First-principles data

CdAlSbSe (R3m) by DFT-PBEsol (remark: without LO-TO splitting) => maximum zone-center phonon frequency (no LO-TO splitting) 336 1/cm
Sr2LiNSe (P4/mmm, tetragonal) by PET-OMAD-S (machine-learned potential) => mean atomic volume 21.1 Å3/atom
rock-salt ZnO (Fm-3m), -1.5% uniaxial strain along [111] by DFT-HSE06 => computed band gap 2.76 eV; vs lab value: unstrained ZnO (P63mc): band gap = 3.37 eV (powder, 10 K, photoluminescence)
CrAu4 (I4/m, tetragonal) by DFT-PBEsol (remark: not the ground state) => mean density of states in a window of roughly ±0.2 eV centred on EF 0.544 states/eV per atom, spin polarisation near the Fermi level 37.74 %, maximum atom-resolved spin moment 3.498 μ_B; vs lab value: ordered moment = 3.2 μB (Au4X structure, for Cr, literature magnetic measurement)
ordered In0.25Ga0.5Al0.25Sb (P-42m, tetragonal) by SevenNet-l3i5 (machine-learned potential) => single-crystal elastic constant C44 20.48 GPa, VRH Poisson's ratio 0.293, empirical Vickers hardness estimate 2.514 GPa, polycrystalline longitudinal sound velocity 3.349 km s⁻¹, S-wave velocity of the polycrystalline material 1.813 km s⁻¹, θD^el 190.7 K
CdMg4S4Se (R3m) by DFT-r2SCAN => mass density 2.899 g/cm3, mean NN distance 2.478 Å, lattice parameter a 4.072 Å, cell length c 49.88 Å, Mg-site bond length averaged over the 4 nearest neighbours 2.474 Å
PbOs2Ti (Fm-3m, cubic) by HISS (remark: without LO-TO splitting) => maximum zone-center phonon frequency (no LO-TO splitting) 227 1/cm
AlBN2 (Cm), at 3 GPa by r2SCAN+rVV10 => longest N–neighbour distance in the first coordination sphere 1.504 Å, (V − V0)/V0 -1.329 %
Au2VTi5 (P-4m2, tetragonal) by PET-OMat-S (machine-learned potential) => mean atomic volume 16.3 Å3/atom
B2NP (P3m1), +3% biaxial strain in the (10-10) plane by N12 => mean atomic volume 8.9 Å3/atom
ordered InTe0.5Se0.5 (P1, triclinic) by r2SCAN+D3(BJ) => mean atomic volume 30.0 Å3/atom
Zn2HgSe2Te (Cm) by DFT-r2SCAN => mean atomic volume 26.7 Å3/atom
rock-salt HfC (Fm-3m), +1% uniaxial strain along [110] by DFT-r2SCAN (remark: without LO-TO splitting) => maximum zone-center phonon frequency (no LO-TO splitting) 427 1/cm
PtPdNi2Si2 (P4mm), -0.8% uniaxial strain along [001] by DFT-PBEsol => mean atomic volume 12.4 Å3/atom
Al7AgLa2 (P-4m2, tetragonal) by r2SCAN+SOC (remark: doubtful: it includes the strain energy of another functional's geometry) => formation energy -0.43 eV/atom
CuPtRuTa (Pmmm, orthorhombic) by AM05 => mean density of states in a window of roughly ±0.2 eV centred on EF 0.200 states/eV per atom, ⟨vF⟩ 4.946 10⁵ m/s